ordered Mg$_{0.5}$Cd$_{0.5}$I (space group P6$_{3}$/mmc); PET-OMAD-S (machine-learned potential) (remark: without LO-TO splitting); highest phonon wavenumber at q = 0 (without LO–TO splitting) 285 cm^-1
ordered Ba$_{0.25}$Sr$_{0.5}$Ca$_{0.25}$Se (space group P2/m); GGA-PBEsol (remark: without LO-TO splitting); highest phonon wavenumber at q = 0 (without LO–TO splitting) 187 cm^-1
Sn2Ge3Si3 (space group Cmm2); HSE06 hybrid DFT (remark: without LO-TO splitting); highest phonon wavenumber at q = 0 (without LO–TO splitting) 440 cm^-1
Ti$_{6}$HfAl (space group P$\bar{6}$m2), (0001) biaxial strain, ε = -0.5%; PET-OMat-S (machine-learned potential) (remark: without LO-TO splitting); highest phonon wavenumber at q = 0 (without LO–TO splitting) 246 cm^-1
AlB2-type chromium diboride, +2.25% shear, axes [1$\bar{1}$00] and [11$\bar{2}$0]; r2SCAN meta-GGA (remark: without LO-TO splitting); highest phonon wavenumber at q = 0 (without LO–TO splitting) 903 cm^-1
Ta2NbRu6Pt3 (space group C2/m); r2SCAN meta-GGA (remark: without LO-TO splitting); highest phonon wavenumber at q = 0 (without LO–TO splitting) 236 cm^-1
GaSbSSe$_{3}$ (space group P1); r2SCAN meta-GGA (remark: without LO-TO splitting); highest phonon wavenumber at q = 0 (without LO–TO splitting) 351 cm^-1
Ge2Si2C (space group R3m), +2.4% biaxial strain in the (0001) plane; GGA-PBEsol (remark: without LO-TO splitting); highest phonon wavenumber at q = 0 (without LO–TO splitting) 765 cm^-1
pyrite-type tin(IV) oxide, under uniaxial strain of +1% in the [111] direction; N12 (remark: without LO-TO splitting); highest phonon wavenumber at q = 0 (without LO–TO splitting) 637 cm^-1; vs experiment: unstrained SnO2 (P42/mnm): highest zone-centre phonon = 781 cm⁻¹ (Raman)
ordered GaP$_{0.75}$As$_{0.25}$ (space group P3m1); GFN1-xTB (tight binding) (remark: without LO-TO splitting); highest phonon wavenumber at q = 0 (without LO–TO splitting) 335 cm^-1
Zn4InGaO7 (space group P63/mmc); r2SCAN meta-GGA (remark: without LO-TO splitting); highest phonon wavenumber at q = 0 (without LO–TO splitting) 639 cm^-1
MgVO$_{3}$ (space group Cmcm), under uniaxial strain of -1% in the [001] direction; r2SCAN meta-GGA (remark: without LO-TO splitting); highest phonon wavenumber at q = 0 (without LO–TO splitting) 994 cm^-1
ScC3O6H3 (space group R3m); GGA-PBEsol (remark: without LO-TO splitting); highest phonon wavenumber at q = 0 (without LO–TO splitting) 2961 cm^-1
wolframite-type scandium orthoniobate (space group P2/c), (001) biaxial strain, ε = +1%; r2SCAN meta-GGA (remark: without LO-TO splitting); highest phonon wavenumber at q = 0 (without LO–TO splitting) 810 cm^-1
BaLaNO (space group R3m); PBEsol+D4 (remark: doubtful: the cell's symmetry or starting geometry may have kept it from a lower structure; without LO-TO splitting); highest phonon wavenumber at q = 0 (without LO–TO splitting) 449 cm^-1
TlInSeCl6 (space group I-4); GGA-PBEsol (remark: without LO-TO splitting); highest phonon wavenumber at q = 0 (without LO–TO splitting) 290 cm^-1
NaBiHf$_{2}$O$_{6}$ (space group Imm2), under uniaxial strain of -1% in the [001] direction; MACE-MPA-0 (machine-learned potential) (remark: without LO-TO splitting); highest phonon wavenumber at q = 0 (without LO–TO splitting) 758 cm^-1
CoPd$_{3}$Ni$_{4}$ (space group P4/mmm); GGA-PBEsol (remark: without LO-TO splitting); highest phonon wavenumber at q = 0 (without LO–TO splitting) 266 cm^-1
HfTi2S6 (space group P-31m), -0.5% biaxial strain in the (0001) plane; vdW-DF-cx (remark: without LO-TO splitting); highest phonon wavenumber at q = 0 (without LO–TO splitting) 352 cm^-1
YHBr$_{2}$ (space group P6$_{3}$/mmc), +2.4% biaxial strain parallel to (0001), zero out-of-plane strain; PET-MAD-S 1.6+D3(BJ) (machine-learned potential) (remark: without LO-TO splitting); highest phonon wavenumber at q = 0 (without LO–TO splitting) 1034 cm^-1
monoclinic copper germanium sulphide; MACE-MPA-0 (machine-learned potential) (remark: without LO-TO splitting); highest phonon wavenumber at q = 0 (without LO–TO splitting) 354 cm^-1
Ba2Sn3O8 (space group C2/m), +1.5% biaxial strain in the (001) plane; SevenNet-l3i5 (machine-learned potential) (remark: without LO-TO splitting); highest phonon wavenumber at q = 0 (without LO–TO splitting) 580 cm^-1
La4Pt2Zn3Ag3 (space group Fmm2); PET-OMAD-S (machine-learned potential) (remark: doubtful: it relaxed to a cell whose proportions differ from the given one's by over 8%; without LO-TO splitting); highest phonon wavenumber at q = 0 (without LO–TO splitting) 180 cm^-1
PbCdSn2Te4 (space group C2/m); PET-OMat-S (machine-learned potential) (remark: without LO-TO splitting); highest phonon wavenumber at q = 0 (without LO–TO splitting) 109 cm^-1
SrIrFeB$_{2}$ (space group I$\bar{4}$m2); r2SCAN meta-GGA (remark: without LO-TO splitting); highest phonon wavenumber at q = 0 (without LO–TO splitting) 666 cm^-1
In$_{2}$GaAsBi$_{2}$ (space group Cm); PET-OMat-S (machine-learned potential) (remark: without LO-TO splitting); highest phonon wavenumber at q = 0 (without LO–TO splitting) 137 cm^-1
SrRhGe$_{3}$ (space group I4mm), under an applied pressure of 2.5 GPa; GGA-PBEsol (remark: without LO-TO splitting); highest phonon wavenumber at q = 0 (without LO–TO splitting) 258 cm^-1
GaBrI$_{2}$ (space group C2/m), under an applied pressure of 3 GPa; PET-OMAD-S+D3(BJ) (machine-learned potential) (remark: without LO-TO splitting); highest phonon wavenumber at q = 0 (without LO–TO splitting) 291 cm^-1
Nb$_{2}$WO$_{8}$ (space group Cm); GGA-PBEsol (remark: without LO-TO splitting); highest phonon wavenumber at q = 0 (without LO–TO splitting) 968 cm^-1
BaCu$_{2}$HfTe$_{4}$ (space group I222); PET-OMAD-S (machine-learned potential) (remark: without LO-TO splitting); highest phonon wavenumber at q = 0 (without LO–TO splitting) 240 cm^-1
VW$_{2}$C$_{2}$ (space group Immm); GGA-PBEsol (remark: without LO-TO splitting); highest phonon wavenumber at q = 0 (without LO–TO splitting) 716 cm^-1
rock-salt CaO (space group Fm-3m), at 8 GPa; DFT-LDA (remark: without LO-TO splitting); highest phonon wavenumber at q = 0 (without LO–TO splitting) 331 cm^-1; vs experiment: CaO (Fm-3m) at ambient pressure: highest zone-centre phonon = 311 cm⁻¹